Computed values

- W6Co6As (R-3m): r²SCAN net spin moment 0.00 μB/atom
- TiAl₂ (Cmmm, orthorhombic): PBE atomic volume 16.0 Å3/atom [observed: volume 16.09 Å³/atom (diffraction)]
- Al(OH)F₂ (I4₁/amd, tetragonal): PBE formation energy per atom -2.69 eV atom⁻¹
- K2PdBr4 (P4/mmm): HSEsol net spin moment 0.00 μB/atom
- LiPaO₃ (I4₁/amd, tetragonal): PBE mass density 6.30 g cm⁻³, decomposition energy (negative if stable) 96 meV/atom, atomization energy per atom 6.64 eV atom⁻¹
- NaPF₆ (P312, trigonal): r²SCAN formation energy per atom -2.96 eV atom⁻¹
- Nb₃S₅ (Cm, monoclinic): PBE formation energy per atom -1.16 eV atom⁻¹
- B2O3 (Cc): HSE06 calculated lowest direct bandgap 7.35 eV
- BaGaSiH (P-3m1): r²SCAN atomic volume 20.9 Å3/atom [observed: BaGaSiH (P3m1): volume 21.11 Å³/atom (diffraction)]
- Na₃AgO₂ (Ibam, orthorhombic): PBE atomic volume 15.2 Å3/atom [observed: volume 14.74 Å³/atom (diffraction)]
- Al₃O₄F (P3̄, trigonal): HSE06 calculated lowest direct bandgap 8.26 eV
- CeNiC2 (Amm2): r²SCAN atomic volume 13.2 Å3/atom
- V₅W₂Os (Amm2, orthorhombic): r²SCAN mass density 11.88 g cm⁻³, atomization energy per atom 6.05 eV atom⁻¹, density of states at the Fermi energy 0.99 per eV per atom
- Eu₃(BO₃)₂ (R3̄, rhombohedral): r²SCAN net spin moment 1.91 μB/atom
- Zr₃NiSi₃ (C2/m, monoclinic): r²SCAN mass density 6.00 g cm⁻³, decomposition energy (negative if stable) -4 meV/atom, atomization energy per atom 6.07 eV atom⁻¹, density of states at the Fermi energy 0.44 per eV per atom
- Sr2Bi3Fe3O12 (P1): r²SCAN formation energy per atom -1.77 eV atom⁻¹
- LiCrSe₂ (R3̄m, rhombohedral): r²SCAN net spin moment 0.00 μB/atom
- Sr2NiTaO6 (Fm-3m): r²SCAN+U mass density 7.00 g cm⁻³, density of states at the Fermi energy 0.124 per eV per atom
- Sn₂(BF₄)F₃ (Cc, monoclinic): r²SCAN+rVV10 calculated lowest direct bandgap 4.18 eV
- CsFeCdAs₂ (P4/nmm, tetragonal): r²SCAN mass density 5.47 g cm⁻³, decomposition energy (negative if stable) 65 meV/atom, atomization energy per atom 2.79 eV atom⁻¹, density of states at the Fermi energy 0.33 per eV per atom
- ScPdP (F4̄3m, cubic): r²SCAN+rVV10 atomic volume 17.6 Å3/atom
- MnCrSe₂ (Pnnm, orthorhombic): r²SCAN (remark: the magnetic order is undecided) max. atomic moment 4.36 Bohr magnetons, saturation magnetisation μ_0M_s 0.15 T, absolute spin polarisation at the Fermi level 100 %, E(lowest non-FM order) − E(FM) -83 meV per magnetic atom
- CaAl₂Sb₂O₇ (R32, rhombohedral): HSE06 calculated lowest direct bandgap 4.64 eV
- NbTeSe (Pmma, orthorhombic): r²SCAN+D4 (remark: the magnetic order is undecided) max. atomic moment 0.12 Bohr magnetons, saturation magnetisation μ_0M_s 0.03 T, absolute spin polarisation at the Fermi level 17 %, E(lowest non-FM order) − E(FM) 1 meV per magnetic atom
- LiCaNi₃Ga (P6₃mc, hexagonal): PBE net spin moment 0.00 μB/atom
- YIrGe₂Si (I4mm, tetragonal), spin-unpolarized: r²SCAN formation energy per atom -0.67 eV atom⁻¹
- VICl₂ (P1̄, triclinic): r²SCAN+U max. atomic moment 1.79 Bohr magnetons, saturation magnetisation μ_0M_s 0.00 T, E(lowest non-FM order) − E(FM) -1 meV per magnetic atom
- Li₈Cu₃Sb₄ (P4̄3m, cubic): PBE formation energy per atom -0.44 eV atom⁻¹
- HfPt₅P (P4/mmm, tetragonal): r²SCAN mass density 17.79 g cm⁻³, decomposition energy (negative if stable) 2 meV/atom, atomization energy per atom 6.31 eV atom⁻¹, density of states at the Fermi energy 0.35 per eV per atom
- Eu₃HSCl₅ (Cm, monoclinic): r²SCAN+U, with Eu²⁺ and U = 5 eV energy position of the first unoccupied 4f state from r²SCAN+U 11.2 eV, highest filled 4f level in r2SCAN+U 0.9 eV
- Ni₁₆Cu₆Si₇ (Fm3̄m, cubic), spin-unpolarized: r²SCAN mass density 7.74 g cm⁻³, atomization energy per atom 4.83 eV atom⁻¹, density of states at the Fermi energy 0.563 per eV per atom
- Li₃NiGa₂ (P3̄m1, trigonal): r²SCAN net spin moment 0.00 μB/atom